First-principles data

| formula | space group | case | functional | remark | result | expt. |
|---|---|---|---|---|---|---|
| InAl5N6 | Cm | - | DFT-LDA | doubtful: it includes the strain energy of another functional's geometry | formation energy -1.4 eV/atom | - |
| monoclinic Pb₃ZrHf₂O₉ | Pm | - | DFT-LDA | - | hole mass (harmonic mean over directions) 0.583 m_e | - |
| orthorhombic Pb₂SnTiO₆ | Imm2 | - | DFT (PBEsol) | - | calculated smallest direct gap 2.587 eV | - |
| orthorhombic Co₄Pt₂TiNiAl₈ | Imm2 | - | optB88-vdW | - | calculated band gap 0.0 eV | - |
| RhCo6Ni | Pm | - | PET-OMat-S (machine-learned potential) | - | shear modulus (Hill average) 95.71 GPa; Young's modulus (Hill average) 237.5 GPa | - |
| orthorhombic ZrMoTi₂Si₄ | Pmm2 | - | DFT (PBE) | - | formation energy -0.4 eV/atom | - |
| orthorhombic ordered Hf₀.₇₅Ti₀.₂₅O₂ | Immm | -1.5% uniaxial strain along [100] | DFT (PBEsol) | - | lattice constant a 6.182 Å; lattice constant b 6.764 Å; lattice constant c 6.759 Å; density 8.359 g/cm³; mean distance to the nearest neighbour 2.004 Å; shortest distance from Ti to its first shell of neighbours 1.958 Å | - |
| tetragonal WSO₆ | P4/mmm | - | HSE06 hybrid DFT | - | calculated band gap 0.0 eV | - |
| cubic Pb (elemental lead) | Fd-3m | at 1.5 GPa | DFT (PBE) | - | density of states within about 0.2 eV of the Fermi level 0.228 states/eV per atom; mean Fermi velocity 9.374 10⁵ m/s | - |
| tetragonal GeBiSbTe₄ | I-4m2 | - | DFT (PBEsol) | - | volume 32 Å³/atom | - |
| trigonal TiO₂ (titanium(IV) oxide) | P3₂21 | +1.6% biaxial strain in the (0001) plane | PET-OMAD-S (machine-learned potential) | without LO-TO splitting | highest zone-center phonon frequency 956 cm-1 | unstrained TiO2 (rutile, P42/mnm): highest zone-centre phonon 826 cm⁻¹ (single crystal, B2g mode) |
| cubic ordered CdTe₀.₂₅S₀.₇₅ | P-43m | +1.6% uniaxial strain along [111] | DFT-LDA | without LO-TO splitting | highest zone-center phonon frequency 272 cm-1 | - |
| orthorhombic SiO₂ (silicon(IV) oxide) | Pna2₁ | - | PET-MAD-S 1.6 (machine-learned potential) | - | volume 15 Å³/atom | SiO2 (P3221): volume 12.54 Å³/atom (diffraction) |
| Ga3AlAs4 | Cm | -4.5% biaxial strain in the (010) plane | r2SCAN meta-GGA | - | calculated band gap 0.6 eV | Ga0.75Al0.25As (alloy, F-43m): band gap 1.81 eV (film, 300 K, direct, reflectivity) |
| 1T-titanium(IV) selenide | P-3m1 | - | optB88-vdW | - | elastic constant C13 14.39 GPa; elastic constant C33 36.47 GPa; elastic constant C44 12.56 GPa; Poisson's ratio (Hill average) 0.235 | C33 39 GPa, C44 14.3 GPa (trigonal, single crystal, inelastic neutron scattering) |
| orthorhombic HfSi (hafnium monosilicide) | Cmmm | - | DFT-LDA | - | volume 17 Å³/atom | HfSi (Pnma): volume 16.97 Å³/atom (diffraction) |